CuGaSTe [Cc] by LAK => harmonic mean of the directional hole effective masses 0.352 m_e
Be1 C1 N2 [I-42d, #122] by mBEEF => harmonic mean of the directional hole effective masses 1.863 m_e
C10H14O4Ni [P-1, #2] by r2SCAN+rVV10+SOC (remark: doubtful) => harmonic mean of the directional hole effective masses 3.523 m_e
Be1 Cu1 Ga1 Se3 [Cc, #9], +1% equibiaxial strain in (001) by r²SCAN (remark: doubtful) => harmonic mean of the directional hole effective masses 0.446 m_e
ordered Cd0.6Zn0.4Te [R3m, #160] by PBEsol => harmonic mean of the directional hole effective masses 0.166 m_e
C22 F14 [P21/c, #14], under biaxial strain of -3% in the (010) plane, other dimensions fixed by r2SCAN+D3(BJ) => harmonic mean of the directional hole effective masses 1.702 m_e
C12H12Cl4N2Ni [P-1, #2] by r2SCAN+D3(BJ) (remark: doubtful) => harmonic mean of the directional hole effective masses 4.064 m_e
Br4 Cs1 F2 Na1 V1 [I-4m2, #119] by PBEsol => harmonic mean of the directional hole effective masses 3.203 m_e, maximum site-projected spin moment 0.948 Bohr magnetons
As3 B7 Sb4 [R3, #146], -2.4% equibiaxial strain in (0001) by r²SCAN => harmonic mean of the directional hole effective masses 0.226 m_e, mean in-plane stress (negative in compression) -8.302 GPa
As3 Ga7 N2 P2 [Cm, #8] by r²SCAN => harmonic mean of the directional hole effective masses 0.161 m_e
C2H2BClF3N [P-1, #2], P = 1.5 GPa by HSE06+D3(BJ) (remark: doubtful) => harmonic mean of the directional hole effective masses 4.375 m_e
WSe2 [P-6m2], +3.6% shear strain between [11-20] and [1-100] by rev-vdW-DF2 => harmonic mean of the directional hole effective masses 0.998 m_e, strain energy 6.409 meV per atom, shear stress τ 2.679 GPa [expt.: WSe2 (monolayer, P63/mmc): hole mass 0.45 m_e (monolayer, temperature dependence of Shubnikov-de Haas oscillation amplitude)]
KBa2O6I [R-3], +1.6% uniaxial strain along [11-20] by r²SCAN (remark: doubtful: the cells may differ in a second way, such as a distortion that only some of them made, so their differences needn't come from the stated change) => harmonic mean of the directional hole effective masses 2.327 m_e, strain energy 0.559 meV per atom, σ_uniaxial (tensile > 0) 1.029 GPa
Au3 Cs1 K2 Sb2 [R-3m, #166] by r²SCAN => harmonic mean of the directional hole effective masses 0.388 m_e, median energy of optical excitations 3.046 eV
Bi1 O4 Ta1 [P2/c, #13] by r²SCAN => harmonic mean of the directional hole effective masses 0.861 m_e, polycrystalline shear modulus in the Voigt-Reuss-Hill approximation 58.51 GPa, polycrystalline Young's modulus (Hill) 152.4 GPa, ν_VRH 0.303, polycrystalline P-wave velocity 4.694 km/s
ordered Mg0.25Cd0.75HfN2 [C2, #5] by TM => harmonic mean of the directional hole effective masses 1.488 m_e
pyrochlore In2Ge2O7, -0.75% equibiaxial strain in (111) by r²SCAN => harmonic mean of the directional hole effective masses 1.874 m_e, strain energy 1.410 meV per atom, mean in-plane stress (negative in compression) -2.506 GPa
C2 Si1 Ti1 [P63mc, #186], in the HfSiC2 lattice by GLLB-SC (remark: doubtful) => harmonic mean of the directional hole effective masses 0.723 m_e
Br4 P3 Sb1 Zn4 [Cm, #8] by rev-vdW-DF2 => harmonic mean of the directional hole effective masses 0.326 m_e
Mg2Cd2ZnS5 [Imm2] by PBEsol => harmonic mean of the directional hole effective masses 0.505 m_e, polycrystalline shear modulus in the Voigt-Reuss-Hill approximation 19.85 GPa, polycrystalline Young's modulus (Hill) 53.90 GPa, median energy of optical excitations 6.114 eV, ν_VRH 0.358
ordered Ba0.5Sr0.5Ga2O4 [P1, #1] by PBEsol => harmonic mean of the directional hole effective masses 1.294 m_e
As2 Ge1 O8 Pb1 [C2/m, #12] by revTPSS (remark: doubtful) => harmonic mean of the directional hole effective masses 1.780 m_e
Al7 P6 Sb1 [Cm, #8] by PBEsol => harmonic mean of the directional hole effective masses 0.344 m_e
ordered MgTiIrIn0.5Al0.5 [P-4m2, #115], -1% equibiaxial strain in (001) by PBEsol => harmonic mean of the directional hole effective masses 0.686 m_e, median energy of optical excitations 2.357 eV, strain energy 1.292 meV per atom, mean in-plane stress (negative in compression) -1.256 GPa